{"formula": "gallium(III) phosphide", "xc": "DFT-PBEsol", "elastic modulus C44 [GPa]": 67.43, "Poisson's ratio (Voigt–Reuss–Hill average)": 0.243, "Vickers hardness HV from an empirical formula [GPa]": 8.012, "polycrystalline longitudinal elastic wave velocity vl [km/s]": 6.126, "aggregate shear-wave velocity VS [km/s]": 3.570, "Debye temperature derived from elastic moduli [K]": 433.8, "measured": "C44 70.3 GPa (zincblende, 300 K), Poisson's ratio 0.31 (single crystal), Knoop hardness 964 kgf/mm² (zincblende), longitudinal speed of sound 6.32 km/s (298 K), transverse speed of sound 3.75 km/s, Debye temperature 445 K (cubic, 300 K)"}
{"formula": "α-chromium metal", "xc": "DFT (LDA)", "elastic modulus C44 [GPa]": 104.1, "Poisson's ratio (Voigt–Reuss–Hill average)": 0.305, "polycrystalline longitudinal elastic wave velocity vl [km/s]": 7.766, "aggregate shear-wave velocity VS [km/s]": 4.110, "Debye temperature derived from elastic moduli [K]": 617.6, "measured": "C44 99 GPa (bcc, 298 K), Poisson's ratio 0.21 (bcc), longitudinal speed of sound 6.65 km/s (polycrystal, 293 K), transverse speed of sound 4.01 km/s, Debye temperature 630 K (compiled low-temperature limit)"}
{"formula": "SrZn₂As₂", "sg": "P3̄m1", "case": "on the lattice of SrZn2Sb2", "xc": "PET-OMAD-S (machine-learned potential)", "elastic modulus C44 [GPa]": 17.76, "Poisson's ratio (Voigt–Reuss–Hill average)": 0.134, "polycrystalline longitudinal elastic wave velocity vl [km/s]": 3.274, "aggregate shear-wave velocity VS [km/s]": 2.129, "Debye temperature derived from elastic moduli [K]": 233.6}
{"formula": "RhIrAl₂", "sg": "P4/mmm", "xc": "PET-OMAD-S (machine-learned potential)", "elastic modulus C44 [GPa]": 121.6, "Poisson's ratio (Voigt–Reuss–Hill average)": 0.281, "polycrystalline longitudinal elastic wave velocity vl [km/s]": 5.661, "aggregate shear-wave velocity VS [km/s]": 3.126, "Debye temperature derived from elastic moduli [K]": 438.6}